First-principles data

crystal  space group  theory  remark  result  experimental value
LiSc2CuGaH  P4/nmm, no. 129  r²SCAN  -  formation energy per atom -0.46 eV per atom  -
NiIn2O5  Cmcm, no. 63  r2SCAN+U  -  magnetic moment 0.00 μB/atom  -
V3C2  C2/m  r²SCAN  the magnetic order is undecided  magnetic moment 0.05 μB/atom  -
VZnC  P4/mmm, no. 123  r²SCAN  -  highest magnetic moment on any atom 0.71 μB; saturation magnetisation μ_0M_s 0.00 T; magnitude of the spin polarisation of the Fermi-level density of states 0.00 %; E(lowest non-FM order) − E(FM) -11 meV per magnetic atom  -
LiMnAs  P4/nmm, no. 129  r²SCAN  -  volume 18.1 Å^3/atom  volume 18.72 Å³/atom (diffraction)
Rb3Ba5Ni4Ir4O24  P-6m2  r²SCAN  -  K0 103 GPa  -
Mn2Co3Ir  P-3m1, no. 164  r²SCAN  -  magnetic moment 2.29 μB/atom  -
LAH (LiAlH4)  P2_1/c, no. 14  r2SCAN0  -  calculated direct band gap 6.63 eV; calculated density 1.26 g/cc; energy above the convex hull of competing phases -8 meV/atom  LiAlH4 (phase not stated): density 0.917 g/cm³ (298 K, monoclinic)
AgMo2AsS3  Pm  HSE  -  calculated direct band gap 1.49 eV  -
Zn3AlSb3  Pmn2_1, no. 31  r2SCAN+rVV10  -  calculated bandgap 0.00 eV  -
Ru6Si  Amm2, no. 38  r²SCAN  -  magnetic moment 0.00 μB/atom  -
Ba3Sn3Bi4  P2_1/m, no. 11  r²SCAN  -  volume 37.7 Å^3/atom  -